First-principles data

Ba2LaRuO6 [R-3] by GW (G0W0@r²SCAN) → calculated minimum direct band gap 2.32 eV, Z(VBM) 0.73, renormalisation factor Z at the conduction-band minimum 0.74
MgAl2O4 [Cmcm] by GW (G0W0@r²SCAN) → calculated minimum direct band gap 8.73 eV, Z(VBM) 0.82, renormalisation factor Z at the conduction-band minimum 0.86
SrGeOS$_{2}$ [P2$_{1}$2$_{1}$2$_{1}$] by HSE06 → calculated minimum direct band gap 4.39 eV, calculated band gap including spin-orbit coupling 4.39 eV; vs experiment: band gap 3.9 eV (298 K, UV-vis diffuse reflectance)
MnTiO$_{3}$ [P$\bar{1}$] by HSE06 → calculated minimum direct band gap 3.09 eV
C11H8FN3O [Pc] by r²SCAN+rVV10 → calculated minimum direct band gap 2.44 eV
C$_{15}$H$_{16}$AlN$_{3}$O [P$\bar{1}$] by HSE06 → calculated minimum direct band gap 3.06 eV, calculated band gap including spin-orbit coupling 3.02 eV
C$_{4}$H$_{8}$AgBF$_{4}$S$_{2}$ [P$\bar{1}$] by HSE06 → calculated minimum direct band gap 4.05 eV, calculated band gap including spin-orbit coupling 4.04 eV
Li$_{2}$TlNpO$_{6}$ [R3] by HSE06 → calculated minimum direct band gap 2.61 eV, calculated band gap including spin-orbit coupling 2.24 eV, calculated minimum vertical band gap in the presence of SOC 2.29 eV